Within r2SCAN, hexagonal CdTe (at 8 gigapascals) (remark: without LO-TO splitting) is found to have a highest phonon wavenumber at q = 0 (without LO–TO splitting) of 183 1/cm. Experimentally, CdTe (F-43m) at ambient pressure has a highest zone-centre phonon of 141 cm⁻¹ (Raman scattering).

C3IN [P2_1/m] was studied in PBEsol+D3(BJ) (remark: doubtful: it relaxed to a cell whose proportions differ from the given one's by over 8%; without LO-TO splitting), where its highest phonon wavenumber at q = 0 (without LO–TO splitting) equals 2248 1/cm.

Within HSE06+D3, HgB2C8N8 [P-3m1] (biaxial ε∥ = +1.5%, (0001) plane) (remark: without LO-TO splitting) is found to have a highest phonon wavenumber at q = 0 (without LO–TO splitting) of 2413 1/cm.

LiZn2GaCd [I-4m2] was studied in HSE06 (remark: doubtful: it relaxed to a cell whose proportions differ from the given one's by over 8%; without LO-TO splitting), where its highest phonon wavenumber at q = 0 (without LO–TO splitting) equals 219 1/cm.

Within HSE06, B19 TiAu [Pmma] (-2% biaxial strain in the (100) plane) (remark: without LO-TO splitting) is found to have a highest phonon wavenumber at q = 0 (without LO–TO splitting) of 240 1/cm.

ZrNbN2 [P4/mmm] (applied [110]–[001] shear of +3.38%) was studied in optB88-vdW (remark: without LO-TO splitting), where its highest phonon wavenumber at q = 0 (without LO–TO splitting) equals 501 1/cm.

Within r²SCAN+rVV10, ZrHfS3Te [P3m1] (remark: without LO-TO splitting) is found to have a highest phonon wavenumber at q = 0 (without LO–TO splitting) of 324 1/cm.

ZnAl2SeTe3 [P1] (uniaxial strain ∥ [001]: -0.75%) was studied in r2SCAN (remark: without LO-TO splitting), where its highest phonon wavenumber at q = 0 (without LO–TO splitting) equals 348 1/cm.

Within rVV10, orthorhombic GeS [Pnma] (uniaxial strain ∥ [001]: +1.6%) (remark: without LO-TO splitting) is found to have a highest phonon wavenumber at q = 0 (without LO–TO splitting) of 311 1/cm.

Nb [Fddd] was studied in r2SCAN (remark: without LO-TO splitting), where its highest phonon wavenumber at q = 0 (without LO–TO splitting) equals 226 1/cm.

Within HSE06, Cs2GeCl5Br [I4mm] (+1.6% uniaxial strain along [110]) (remark: without LO-TO splitting) is found to have a highest phonon wavenumber at q = 0 (without LO–TO splitting) of 306 1/cm.

Within PET-MAD-S 1.6+D3(BJ) (machine-learned potential), 3R-MoS2 [R3m] (at 1 GPa) (remark: without LO-TO splitting) is found to have a highest phonon wavenumber at q = 0 (without LO–TO splitting) of 439 1/cm. Experimentally, MoS2 (P63/mmc) at ambient pressure has a highest zone-centre phonon of 470 cm⁻¹ (300 K, infrared reflectivity).

Within r2SCAN, NaLi2AcP2 [P-3m1] ((0001) in-plane biaxial strain of -4.5%, no out-of-plane cell relaxation) (remark: without LO-TO splitting) is found to have a highest phonon wavenumber at q = 0 (without LO–TO splitting) of 434 1/cm.

Within rVV10, GeSiC3 [R-3m] (remark: without LO-TO splitting) is found to have a highest phonon wavenumber at q = 0 (without LO–TO splitting) of 1147 1/cm.

GaBr2I [P-1] (at 6 GPa) was studied in rVV10 (remark: without LO-TO splitting), where its highest phonon wavenumber at q = 0 (without LO–TO splitting) equals 305 1/cm.

Within PBEsol, MgSc2N [R-3m] (remark: without LO-TO splitting) is found to have a highest phonon wavenumber at q = 0 (without LO–TO splitting) of 475 1/cm.

Within PBEsol, ScIrZn2 [I4/mmm] (remark: without LO-TO splitting) is found to have a highest phonon wavenumber at q = 0 (without LO–TO splitting) of 292 1/cm.

Ba2CuZn [R3m] was studied in vdW-DF (remark: without LO-TO splitting), where its highest phonon wavenumber at q = 0 (without LO–TO splitting) equals 147 1/cm.

Within PBEsol, Rb2SnBrI3 [Immm] (in the unit cell of Cs2SnBrI3) (remark: without LO-TO splitting) is found to have a highest phonon wavenumber at q = 0 (without LO–TO splitting) of 109 1/cm.

Within PBEsol, IrRhAgGa [F-43m] (remark: without LO-TO splitting) is found to have a highest phonon wavenumber at q = 0 (without LO–TO splitting) of 223 1/cm.

SrNi2Si2 [I4/mmm] was studied in r2SCAN (remark: without LO-TO splitting), where its highest phonon wavenumber at q = 0 (without LO–TO splitting) equals 354 1/cm.

MgHfCuZn [F-43m] was studied in PBEsol (remark: without LO-TO splitting), where its highest phonon wavenumber at q = 0 (without LO–TO splitting) equals 271 1/cm.

KCsMg2As2 [P4mm] was studied in PBEsol (remark: without LO-TO splitting), where its highest phonon wavenumber at q = 0 (without LO–TO splitting) equals 289 1/cm.

LaMnSbO6 [P312] (biaxial ε∥ = -2%, (10-10) plane) was studied in HSE06 (remark: without LO-TO splitting), where its highest phonon wavenumber at q = 0 (without LO–TO splitting) equals 724 1/cm.

ScRh2PtB [P4/mmm] (in the unit cell of ScRh2NiB) was studied in r2SCAN (remark: without LO-TO splitting), where its highest phonon wavenumber at q = 0 (without LO–TO splitting) equals 903 1/cm.

Within r²SCAN+D3(BJ), CdSnS3 [R-3] (in the unit cell of ZnSnS3) (remark: without LO-TO splitting) is found to have a highest phonon wavenumber at q = 0 (without LO–TO splitting) of 368 1/cm.

Within r2SCAN, TiAg4Al [Cmmm] (remark: without LO-TO splitting) is found to have a highest phonon wavenumber at q = 0 (without LO–TO splitting) of 244 1/cm.

Cs5CuO2Te [P4/mmm] (at 0.5 gigapascals) was studied in r²SCAN+D3(BJ)-ATM (remark: without LO-TO splitting), where its highest phonon wavenumber at q = 0 (without LO–TO splitting) equals 624 1/cm.

SrAuBi [I41md] was studied in PET-OMat-S (machine-learned potential) (remark: without LO-TO splitting), where its highest phonon wavenumber at q = 0 (without LO–TO splitting) equals 129 1/cm.

SrHfO3 [C2/m] was studied in r2SCAN (remark: without LO-TO splitting), where its highest phonon wavenumber at q = 0 (without LO–TO splitting) equals 661 1/cm.

KZn2BO3Cl2 [R32] (biaxial ε∥ = +1.5%, (0001) plane) was studied in PBE0 (remark: without LO-TO splitting), where its highest phonon wavenumber at q = 0 (without LO–TO splitting) equals 1258 1/cm.

Within PBEsol, Ni4AuSn3 [P4/mmm] (remark: without LO-TO splitting) is found to have a highest phonon wavenumber at q = 0 (without LO–TO splitting) of 205 1/cm.